We ran DFT (PBEsol) on Pd$_2$W$_3$ (I4/mmm) ((110) in-plane biaxial strain of +2%) and found that its calculated energy band gap is 0.00 eV. When Co$_7$Mn (Fm$\bar{3}$m) is calculated with r2SCAN meta-GGA, the calculated energy band gap is 0.00 eV. We ran HSE06 hybrid DFT on YNaO$_2$ (R$\bar{3}$m) and found that its calculated energy band gap is 6.07 eV. We ran DFT-LDA on half-Heusler CuMgSb ((001) in-plane biaxial strain of -1.5%) and found that its calculated energy band gap is 0.00 eV. We ran r2SCAN meta-GGA on Ga$_4$Ba$_3$Ge$_2$ (C2/m) ((001) in-plane biaxial strain of +1.5%) and found that its calculated energy band gap is 0.00 eV. We ran HSE06 hybrid DFT on Nb$_3$Ti$_3$C$_4$ (P3m1) and found that its calculated energy band gap is 0.00 eV. We ran DFT (PBEsol) on VBi$_2$AsO$_8$ (I$\bar{4}$) and found that its calculated energy band gap is 2.34 eV. When SiC (R3m) is measured, the band gap is 2.86 eV (21R, 4.2 K, indirect, exciton gap (exciton binding energy not added)). We ran r2SCAN meta-GGA on 21R-SiC and found that its calculated energy band gap is 2.22 eV. We ran HSE06 hybrid DFT on Pt$_5$Yb (Cm) ((001) in-plane biaxial strain of +1%) and found that its calculated energy band gap is 0.00 eV. When FeNi$_3$ (Pmmn) is calculated with r2SCAN meta-GGA, the calculated energy band gap is 0.00 eV. We ran HSE06 hybrid DFT on Zn$_5$CaO$_6$ (P3m1) and found that its calculated energy band gap is 2.45 eV. In the lab, unstrained CrBaO4 (Pnma) shows a band gap of 2.63 eV (powder, UV-visible diffuse reflectance). When CrBaO$_4$ (I4$_1$/a) (under uniaxial strain of -1.5% in the [100] direction) is calculated with HSE06 hybrid DFT, the calculated energy band gap is 3.88 eV. When K2CdSiTe4 (I-42m) (+2% biaxial strain in the (110) plane) is calculated with DFT (PBEsol), the calculated energy band gap is 0.97 eV. Experiment gives InSe (R3m) a band gap of 1.25 eV (γ, single crystal, 298 K, PL peak energy, exfoliated multilayer flake about 20 nm thick, photoluminescence). We ran evGW0@r2SCAN on rhombohedral InSe and found that its calculated energy band gap is 1.38 eV. When tetragonal neodymium copper oxide (I4/mmm) is calculated with r2SCAN meta-GGA, the calculated energy band gap is 0.00 eV. When LuScCu2Si2 (P-6m2) is calculated with DFT (PBEsol), the calculated energy band gap is 0.00 eV. When La$_2$AsSe (Fmmm) is calculated with HISS, the calculated energy band gap is 0.00 eV. When Pb$_2$SnSTe$_2$ (C2/m) (chemically ordered, Immm) is calculated with r2SCAN meta-GGA, the calculated energy band gap is 0.53 eV. When WBa$_3$O$_6$ (Fm$\bar{3}$m) is calculated with DFT-LDA, the calculated energy band gap is 2.60 eV. We ran LDA (VWN) on Cd2Al2Se3Te2 (P-3m1) and found that its calculated energy band gap is 0.83 eV. When GaAuZr (P6$_3$/mmc) is calculated with HSE06 hybrid DFT, the calculated energy band gap is 0.00 eV. We ran TM on Pt$_7$Co (Fm$\bar{3}$m) (antiferromagnetic order between adjacent (111) planes) and found that its calculated energy band gap is 0.00 eV. We ran GLLB-SC on C$_6$Al$_2$Cl$_{10}$N$_2$S$_4$ (P$\bar{1}$) and found that its calculated energy band gap is 1.44 eV. When Ir$_4$NbMg$_3$ (P4/mmm) is calculated with HSE06 hybrid DFT, the calculated energy band gap is 0.00 eV.